First-principles data

| crystal | symmetry | system | theory | remark | average volume per atom [Å³/atom] | experimental value |
|---|---|---|---|---|---|---|
| double perovskite NaLa$_2$TaO$_6$ | - | biaxially strained by -0.8% in the (010) plane | CHGNet 0.3.0 (machine-learned potential) | - | 14.1 | - |
| Zn$_3$PdAg | C2/c | under 7.5 GPa | r2SCAN+D3(BJ)+SOC | - | 13.6 | - |
| Ta2ZrC3 | P4/nmm | - | DFT (PBEsol) | - | 11.5 | - |
| Au$_2$S$_2$IBr | P1 | - | HSE06+D3(BJ) | - | 25.3 | - |
| Rb2LiScF6 | Fm-3m | - | N12 | - | 14.2 | - |
| BeGePAs | Cc | - | HSEsol+SOC | - | 18.1 | - |
| CuAgAl2Se2Te2 | P1 | - | PET-OMat-S (machine-learned potential) | - | 26.5 | - |
| BaMgSe$_2$ | P6$_3$/mmc | - | HSE12+SOC | - | 27.3 | - |
| WMoIrPt | Pmmm | - | DFT-LDA | - | 14.5 | - |
| Pb$_5$S$_4$Te | R-3m | biaxially strained by +2% in the (11-20) plane | r2SCAN meta-GGA | - | 28.9 | - |
| NiCN$_2$ (nickel cyanamide) | R-3m | - | PBEsol0 | - | 9.7 | NiCN2 (P63/mmc): volume = 9.98 Å³/atom (293 K, diffraction) |
| antiperovskite Sr$_3$SnO | - | uniaxial strain ε = +0.8% along [001] | DFT (PBEsol) | - | 26.5 | - |
| Cd3Zn2STe4 | R3m | - | N12 | - | 30.0 | - |
| Zn$_6$S$_3$Se$_2$Te | P3m1 | biaxially strained by -0.75% in the (0001) plane | DFT (PBEsol) | - | 21.4 | - |
| wolframite indium orthotantalate | P2/c | - | r2SCAN meta-GGA | - | 12.1 | volume = 11.98 Å³/atom (diffraction) |
| SbSeCl | C2/m | - | DFT-LDA | - | 25.6 | - |
| CdLa$_2$SiO$_6$ | R-3 | - | DFT (PBEsol) | - | 12.2 | - |
| Ga$_3$PSb$_2$ | P3m1 | under 0.5 GPa | mBEEF | doubtful: the cell may not be fully relaxed | 25.6 | - |
| NbWSe$_2$Te$_2$ | P3m1 | - | rev-vdW-DF2 | - | 24.5 | - |
| Cs4Pt2S2TeSe | Cm | at 4 GPa | DFT (PBEsol) | - | 27.8 | - |
| NaGeP | P6$_3$mc | - | DFT (PBEsol) | - | 21.4 | - |
| Ti4NiAg | P4/mmm | - | MACE-MPA-0 (machine-learned potential) | - | 16.0 | - |
| Nb$_2$CrCN$_2$ | Pm | - | DFT (PBEsol) | - | 10.0 | - |
| Sc$_2$InAlN$_4$ | R-3m | uniaxial strain ε = -1% along [0001] | DFT (PBEsol) | - | 10.7 | - |
| TiW$_3$ | Immm | - | EAM (force field) | - | 16.3 | - |
| CaO$_2$ (calcium dioxide) | Pna2$_1$ | biaxially strained by -2% in the (001) plane | vdW-DF-cx | - | 12.0 | - |
| Zr2TaSiC4 | P3m1 | +1.5% biaxial strain in the (11-20) plane | DFT (PBEsol) | - | 14.3 | - |
| rhombohedral ordered HgS<sub>0.2</sub>Se<sub>0.2</sub>Te<sub>0.6</sub> | R3m | uniaxial [0001] strain of -1% | r2SCAN meta-GGA | - | 32.2 | - |
| VAu | P4/nmm | - | TM | - | 15.2 | - |
| Sc2SSe2 | Immm | - | PET-MAD-S 1.6+D3(BJ) (machine-learned potential) | - | 22.7 | - |
| Sc4PAsBi2 | P2/m | - | DFT (PBEsol) | - | 22.3 | - |
| BaO | P63/mmc | started as wurtzite | PBEsol+D3(BJ) | - | 23.6 | - |